DFT results

Within GGA-PBEsol, Li₄Pd₃AuPb₄ [#21] is found to have a mean density of states in a window of roughly ±0.4 eV centred on E_F of 0.323 states/eV per atom.
Within r2SCAN+D3(BJ), alpha-LiAlO₂ is found to have a hole eff. mass (directional harmonic avg.) of 1.752 m_0.
ordered HfW₀.₅Mo₁.₅N₃ [#156] was studied in TPSS, where its mean density of states in a window of roughly ±0.4 eV centred on E_F equals 0.398 states/eV per atom.
Within PBE0, beta-Si3N4 [P63/m] (started as P63) is found to have a theoretical band gap of 6.55 eV. When Si3N4 (amorphous) is measured, the band gap is 5.0 eV (298 K).
ordered MgSn₀.₅Ge₀.₅O₃ [#146] was studied in LDA (remark: doubtful: it includes the strain energy of another functional's geometry), where its heat of formation equals -2.42 eV/atom.
Within SevenNet-0 (machine-learned potential), PbSrTi₂O₆ [#99] is found to have a lowest zone-centre optic mode frequency (negative when imaginary) of -76.17 1/cm.
Hf₂CN [#166] ((11-20) biaxial strain, ε = +3%) was studied in LDA, where its mean density of states in a window of roughly ±0.2 eV centred on E_F equals 0.248 states/eV per atom and its mean magnitude of the group velocity on the Fermi surface equals 8.417 10⁵ m/s.
Within GGA-PBEsol, HfSn3S8 [R-3m] (+1.5% biaxial strain in the (0001) plane) is found to have an atomic volume of 23.5 Å^3/atom.
Within r²SCAN, rutile TiO₂ [#136] is found to have a hole eff. mass (directional harmonic avg.) of 2.484 m_0. As measured, TiO2 (anatase, I41/amd) has a hole mass of 0.8 m_e.
PtPd3Si4 [P4mm] was studied in WC, where its mean density of states in a window of roughly ±0.2 eV centred on E_F equals 0.239 states/eV per atom.
Within r²SCAN, ordered Si₀.₁₂₅Ge₀.₈₇₅ [#215] ((110) biaxial strain, ε = -2%) is found to have an atomic volume of 21.8 Å^3/atom.
Within GGA-PBE, Cs2HF [R-3m] is found to have a lowest zone-centre optic mode frequency (negative when imaginary) of 36.77 1/cm.
An isolated sheet of HfSSe was studied in r²SCAN, where its theoretical E_g^dir equals 1.179 eV.
An isolated sheet of TlGaS₂ was studied in HSE06@PBE (remark: doubtful), where its conduction band minimum below the vacuum level equals 4.07 eV.
NbSSe [#160] was studied in GGA-PBE, where its mean density of states in a window of roughly ±0.2 eV centred on E_F equals 0.887 states/eV per atom and its mean magnitude of the group velocity on the Fermi surface equals 2.310 10⁵ m/s.
Within GGA-PBEsol, K₂PdC₂ [#164] (ε_biax = -2.25% in the (10-10) plane, all other strains zero) (remark: doubtful) is found to have an electron effective mass m* of 0.33 m_0.
Within SCAN, Hg₇SeSTe₅ [#8] ((001) biaxial strain, ε = -0.75%) is found to have a strain energy per atom of 0.877 meV atom⁻¹ and an average of the two in-plane principal stresses (tension taken as positive) of -0.558 GPa.
Fe₁₃Co₃ [#123] ((001) biaxial strain, ε = +3%) was studied in GGA-PBE, where its a-axis lattice constant equals 5.874 Å, its c-axis lattice parameter equals 5.529 Å, its calculated density equals 7.859 g/cm³, its ⟨d_NN⟩ equals 2.491 Å, its shortest Fe–neighbor distance in the first coordination shell equals 2.487 Å and its longest Fe bond length in the first coordination shell equals 2.503 Å.
Within LDA, InGaN2 [P3m1] (P3m1 order with 38% unlike pairs) is found to have a ΔE relative to the P3m1 ordered structure (25% unlike pairs) of -0.392 meV atom⁻¹.
ordered Cd₀.₅Zn₀.₅SnO₃ [#146] was studied in HSE06@PBE, where its theoretical E_g^dir equals 3.054 eV.
Within GGA-PBEsol, ZnSnO3 [C2/m] is found to have a heat of formation of -1.64 eV/atom.
Within revPBE+D3, ZnSnF₆ [#6] ((100) biaxial strain, ε = +1%) is found to have a theoretical E_g^dir of 1.593 eV.
bcc Cu was studied in PW91, where its mean density of states in a window of roughly ±0.2 eV centred on E_F equals 0.316 states/eV per atom and its mean magnitude of the group velocity on the Fermi surface equals 10.76 10⁵ m/s.
Within rev-vdW-DF2, NbW₂MoTe₈ [#25] is found to have a heat of formation of -0.17 eV/atom.
Within GGA-PBEsol, calcite-type GaBO₃ ((0001) biaxial strain, ε = +2%) is found to have an a-axis lattice constant of 4.682 Å, a c-axis lattice parameter of 13.96 Å, a calculated density of 4.833 g/cm³, a ⟨d_NN⟩ of 1.517 Å, a shortest O–neighbor distance in the first coordination shell of 1.391 Å and a longest O bond length in the first coordination shell of 1.391 Å. Experiment gives unstrained GaBO3 (R-3c) a = 4.566, c = 14.176 Å (single crystal, 100 K, single-crystal X-ray diffraction).
Within GGA-PBE, polar orthorhombic HfO₂ [#29] is found to have an atomic volume of 11.4 Å^3/atom. In experiments on HfO2 (P21/c), the volume is 11.53 Å³/atom (diffraction).
Within GGA-PBEsol, CuAu-ordered InGaP2 [P-4m2] is found to have an atomic volume of 22.6 Å^3/atom.
Within PET-MAD-S 1.6+D3(BJ) (machine-learned potential), an isolated sheet of ordered Mo₀.₅W₀.₅S₂ (strained +3% along both in-plane axes) is found to have a strain energy per atom of 29.37 meV atom⁻¹ and a mean in-plane stress (σ_xx + σ_yy)/2 (negative in compression) of 4.972 N/m.
TaNbCN [#156] was studied in GGA-PBE (remark: doubtful: it includes the strain energy of another functional's geometry), where its heat of formation equals -0.38 eV/atom.
Within LDA, Nb₂Cr₂CN [#99] (-4.5% [100] uniaxial strain, lateral dimensions fixed) is found to have a mean density of states in a window of roughly ±0.2 eV centred on E_F of 0.359 states/eV per atom, a strain energy per atom of 43.87 meV atom⁻¹ and an axial stress under uniaxial loading (tensile positive) of -30.28 GPa.
ordered W₀.₅Mo₀.₅SeTe [#187] (under uniaxial strain of -2% in the [11-20] direction) was studied in rev-vdW-DF2, where its theoretical band gap equals 0.41 eV.
Within revPBE, Ta₄Co₇Ag [#12] is found to have a theoretical band gap of 0.00 eV.